| Crystal | Symmetry | System | experimental value | Theory | Remark | Result |
|---|---|---|---|---|---|---|
| vanadium dioxide (VO2) | I4/m, No. 87 | at 5 GPa | - | LDA | - | largest spin moment on one atom 1.105 μB |
| Cr7SbO12 | Cm, No. 8 | - | - | PBE+U | - | largest spin moment on one atom 3.080 μB |
| GeCrTe3 | R-3, No. 148 | -2% biaxial strain in the (0001) plane | unstrained GeCrTe3 (layered van der Waals crystal, ferromagnetic, R-3): ordered moment = 3 μB (single crystal, for Cr, 10 K, magnetization) | LDA | - | largest spin moment on one atom 3.407 μB |
| FeNiO2 | P3m1 | -2.4% biaxial strain in the (0001) plane | - | PBE | - | largest spin moment on one atom 3.611 μB; mean in-plane stress, positive in tension -3.787 GPa |
| CsFeMo2O8 | P-3m1 | - | - | PBEsol | - | largest spin moment on one atom 3.976 μB |
| LiMnSnO4 | Pmc21 | spins ferromagnetic | - | PW91 | - | largest spin moment on one atom 3.573 μB |
| Cr3CoS4Br4 | - | two-dimensional structure, +2.4% uniaxial strain along a shortest lattice vector | - | PBE+U | - | largest spin moment on one atom 3.122 μB |
| NaFeO2 | C2/m | - | NaFeO2 (β, Pna21): ordered moment = 4.2 μB (for Fe, 290 K) | HSE06 | - | largest spin moment on one atom 4.200 μB |
| Rb2MnSe2 | Ibam, No. 72 | +2.4% biaxial strain in the (100) plane | - | AM05 | - | largest spin moment on one atom 4.413 μB |
| ReMn2AlO6 | R3 | - | - | r²SCAN | - | largest spin moment on one atom 4.500 μB |
| Ba2LaRuO6 | R-3 | - | Ba2LaRuO6 (P-1): ordered moment = 1.96 μB (powder, for Ru, neutron diffraction) | PBE0 | - | largest spin moment on one atom 1.718 μB |
| Na6Mn2FeO6 | C2/c, No. 15 | - | - | PBE+U | - | largest spin moment on one atom 4.500 μB |
| Y3Cr5GeO14 | P3, No. 143 | - | - | r²SCAN | - | largest spin moment on one atom 2.900 μB |
| Sr3TiRuO7 | I4mm | - | - | PBEsol | doubtful | largest spin moment on one atom 0.208 μB |
| orthorhombic iron(II) selenide | Cmme, No. 67 | +0.75% biaxial strain in the (001) plane | - | r2SCAN+rVV10 | - | largest spin moment on one atom 2.913 μB |
| rutile iron(II) fluoride | P42/mnm, No. 136 | -1% biaxial strain in the (001) plane | unstrained FeF2 (rutile, P42/mnm): ordered moment = 3.93 μB (single crystal, for Fe, high-energy nonresonant magnetic x-ray diffraction) | WC | - | largest spin moment on one atom 3.762 μB |
| warwickite-type MgFeBO4 | - | - | - | r²SCAN | - | largest spin moment on one atom 4.140 μB |
| Y2MnVO6 | P21/c | - | - | r²SCAN | - | largest spin moment on one atom 3.850 μB |
| CaCu2VF8 | I-4 | - | - | r²SCAN | - | largest spin moment on one atom 1.910 μB |
| MnTi2PbO6 | R3 | - | - | WC | - | largest spin moment on one atom 4.087 μB |
| Ca3V2O5F2 | I4/mmm | - | - | r²SCAN | - | largest spin moment on one atom 1.690 μB |
| LiCrS2 | P-3m1, No. 164 | on the lattice of LiTiS2 | unstrained LiCrS2 (P-3m1): ordered moment = 2.26 μB (powder, for Cr, neutron diffraction) | PBE | - | largest spin moment on one atom 2.670 μB |
| Eu5Mn2C6 | R-3m | - | - | PBE+U | - | largest spin moment on one atom 6.890 μB |
| ordered MnSe0.5Te0.5 | C222, No. 21 | - | - | HSE06 | - | largest spin moment on one atom 4.263 μB |
| AgRh3Fe2O8 | R3m, No. 160 | - | - | PBE+U | - | largest spin moment on one atom 4.210 μB |
| PdNiTl | Pnma, No. 62 | - | - | PBE | - | largest spin moment on one atom 0.000 μB |
| TaVSe5 | I4mm | at 0.5 GPa | - | PBE | doubtful | largest spin moment on one atom 0.689 μB |
| chromium(II,III) fluoride (Cr2F5) | C2/c, No. 15 | -0.75% uniaxial strain along [010] | unstrained Cr2F5 (C2/c): ordered moment = 2.66 μB (for Cr, 2 K, neutron powder diffraction) | revPBE | - | largest spin moment on one atom 3.722 μB; energy relative to the unstrained cell 0.409 meV/atom; uniaxial stress, positive in tension -1.188 GPa |
| Cu3V2MnO6 | C2/m, No. 12 | - | - | r²SCAN | - | largest spin moment on one atom 4.020 μB |
| NaAuCo2O3 | P212121, No. 19 | - | - | PBE+U | - | largest spin moment on one atom 2.630 μB |
| MgMn2V2O8 | Amm2 | - | - | PBE+U | - | largest spin moment on one atom 4.590 μB |
| Na2MnGeS4 | I-42m, No. 121 | -2.4% biaxial strain in the (110) plane | - | PBEsol | - | largest spin moment on one atom 4.031 μB; energy relative to the unstrained cell 6.362 meV/atom; mean in-plane stress, positive in tension -2.049 GPa |